First-principles data

1. LaYO3 [P-3m1], +1% biaxial strain in the (10-10) plane: DFT-PBE theoretical smallest direct gap 3.998 eV
2. diamond-cubic Sn, at 6 GPa: RPBE (remark: without LO-TO splitting) top optical phonon 203 cm⁻¹ [experimental value: Sn (diamond cubic (alpha-Sn), Fd-3m): highest zone-centre phonon 198 cm⁻¹ (film, 300 K, Raman spectroscopy)]
3. Pb$_6$W$_2$O$_{10}$Br$_3$Cl [Amm2, orthorhombic], +2% uniaxial strain along [001]: DFT-PBE volume 20.3 Å³ per atom
4. NaBiH$_6$ [R-3, rhombohedral], -0.75% biaxial strain in the (0001) plane: MACE-MPA-0 (machine-learned potential) energy relative to the unstrained cell 0.074 meV/atom, mean in-plane stress, positive in tension -0.106 GPa
5. CdCoO$_2$ [R-3m, rhombohedral]: DFT-PBE net moment 0.76 μB per atom
6. Ta$_2$O$_5$ [Pmmn, orthorhombic]: DFT-PBE volume 14.1 Å³ per atom [experimental value: Ta2O5 (Pmmm): volume 12.73 Å³/atom (diffraction)]
7. CoPt2Ni2Si4 [P3m1], +1% uniaxial strain along [0001], other dimensions held: DFT-PBEsol density of states within about 0.2 eV of the Fermi level 0.477 states/eV per atom, energy relative to the unstrained cell 0.554 meV/atom, uniaxial stress, positive in tension 1.571 GPa
8. Co [Fm-3m, cubic]: DFT-PBEsol volume 10.4 Å³ per atom [experimental value: volume 11.13 Å³/atom (diffraction)]
9. zinc blende GaN [F-43m, cubic], +2.4% biaxial strain in the (110) plane, other dimensions held: DFT-PBEsol mean distance to the nearest neighbour 1.970 Å, shortest distance from Ga to its first shell of neighbours 1.970 Å, longest distance from Ga to its first shell of neighbours 1.986 Å
10. InAlAs$_2$ [P3m1, trigonal]: PET-OMat-S (machine-learned potential) shear modulus (Hill average) 30.59 GPa, Young's modulus (Hill average) 77.46 GPa, elastic constant C11 98.04 GPa, elastic constant C12 38.46 GPa, elastic constant C13 27.33 GPa, elastic constant C33 114.6 GPa
11. La$_3$Pb [Pm-3m, cubic]: DFT-PBEsol (remark: doubtful) mean Fermi velocity 3.017 10⁵ m/s
12. HgSiCSe, two-dimensional crystal, +6% biaxial strain in its plane: PBEsol+SOC theoretical band gap 0.00 eV
13. Mn2FeCo [P4/mmm]: DFT-PBEsol volume 10.9 Å³ per atom
14. Mo$_2$ZrN$_3$ [P-3m1, trigonal]: DFT-PBE lattice constant a 2.998 Å, lattice constant c 16.58 Å, density 8.369 g/cm³, mean distance to the nearest neighbour 2.177 Å
15. TiTa$_2$C$_2$Si [P-3m1, trigonal]: DFT-PBEsol density of states within about 0.2 eV of the Fermi level 0.599 states/eV per atom
16. Ag$_2$Nb$_3$S$_6$Te [Amm2, orthorhombic], +3% biaxial strain in the (001) plane, other dimensions held: DFT-PBEsol theoretical band gap 0.00 eV
17. corundum-type Ti$_2$O$_3$ [R-3c, rhombohedral]: DFT-PBEsol (remark: doubtful) density of states within about 0.2 eV of the Fermi level 0.405 states/eV per atom
18. rock salt RbI [Fm-3m, cubic]: DFT-r2SCAN (remark: without LO-TO splitting) top optical phonon 75 cm⁻¹ [experimental value: RbI (Fm-3m): highest zone-centre phonon 76 cm⁻¹ (film, far-infrared transmission)]
19. W$_2$Se$_3$Te, two-dimensional crystal, +1% biaxial strain in its plane: DFT-PBE (remark: doubtful) electron affinity 3.90 eV
20. Tl2InBi3 [P-3m1]: PET-OMat-S (machine-learned potential) energy of formation 0.07 eV per atom
21. distorted 1T-NbTe$_2$: r2SCAN+rVV10 theoretical band gap 0.00 eV [experimental value: band gap 0 eV (a metal, no gap)]
22. Tl2SrGeI6 [P4/mmm], at 1.5 GPa: HSEsol theoretical band gap 1.73 eV
23. Mg$_3$GaP [Pm-3m, cubic]: DFT-PBE volume 23.6 Å³ per atom
24. Fe$_4$GeSi$_3$ [R3, rhombohedral], +1% biaxial strain in the (0001) plane: MACE-MPA-0 (machine-learned potential) energy relative to the unstrained cell 2.573 meV/atom, mean in-plane stress, positive in tension 3.585 GPa
25. TiPd$_3$Si$_3$Ge [Pm, monoclinic]: DFT-PBE density of states within about 0.2 eV of the Fermi level 0.517 states/eV per atom
26. TlGaSSe, two-dimensional crystal: DFT-r2SCAN (remark: doubtful) electron affinity 3.97 eV
27. Ca$_2$ZrTiO$_6$ [P4/mmm, tetragonal]: SevenNet-0 (machine-learned potential) energy of formation -3.08 eV per atom
28. OsTeSe [Pmn2$_1$, orthorhombic]: DFT-PBEsol (remark: without LO-TO splitting) top optical phonon 267 cm⁻¹
29. Pb$_6$S$_5$Se [P-6m2, hexagonal]: DFT-PBE (remark: doubtful: it includes the strain energy of another functional's geometry) energy of formation -0.49 eV per atom
30. TaNbC$_2$ [P-6, hexagonal], -2.4% biaxial strain in the (0001) plane: r2SCAN+SOC (remark: doubtful: the cell may not be fully relaxed) density of states within about 0.4 eV of the Fermi level 0.416 states/eV per atom
31. In$_2$Ga$_2$SSe$_3$ [P3m1, trigonal]: SevenNet-0+D3(BJ) (machine-learned potential) volume 26.4 Å³ per atom
32. Ru2Ir5Co5 [P3m1], -2.25% biaxial strain in the (0001) plane, other dimensions held: DFT-PBEsol density of states within about 0.4 eV of the Fermi level 1.147 states/eV per atom, spin polarisation near the Fermi level 0.74 %, largest spin moment on one atom 1.492 μB, energy relative to the unstrained cell 33.01 meV/atom, mean in-plane stress, positive in tension -19.92 GPa